First-principles data

Ba2GeTe4 (space group No. 11) by r²SCAN+rVV10 => volume per atom 37.9 Å3/atom
BaRuO3 (space group No. 166) by r²SCAN => volume per atom 14.1 Å3/atom
Cu6Sn4Si6P12S (space group I-43m) by r²SCAN+rVV10 => volume per atom 18.5 Å3/atom
wolframite-type MnMoO4 (space group P2/c) by r²SCAN+U => volume per atom 11.4 Å3/atom [experimental value: MnMoO4 (C2/m): volume 14.23 Å³/atom (diffraction)]
VBO4 (space group I-4) by r²SCAN+U => volume per atom 13.9 Å3/atom
Fe7Sn (space group No. 229) by r²SCAN => volume per atom 12.8 Å3/atom
TaCo5 (space group No. 59) by r²SCAN => volume per atom 11.8 Å3/atom
LiNb3O8 (space group No. 113) by r²SCAN => volume per atom 11.5 Å3/atom [experimental value: LiNb3O8 (P21/c): volume 11.40 Å³/atom (diffraction)]
KTi3Mo10S26 (space group No. 174) by r²SCAN => volume per atom 24.3 Å3/atom
Cd2TeS (space group No. 156) by r²SCANh => volume per atom 30.0 Å3/atom
LiAgF4 (space group No. 82) by HSEsol => volume per atom 15.2 Å3/atom
Zr3Tl2C2 (space group No. 166) by r²SCAN => volume per atom 18.3 Å3/atom